DFT results

orthorhombic LaScO3 (Pnma), Ti substituting for Sc, 25% Ti
functional: HSE03
computed largest gap near EF: 3.219 eV
computed ε(lowest unoccupied) − ε(highest occupied): 1.796 eV
net spin magnetic moment per cell: 1 μB
highest spin magnetic moment among all atomic sites: 0.804 μB
observed: undoped LaScO3 (Pnma): band gap = 6.0 eV (onset of optical conductivity)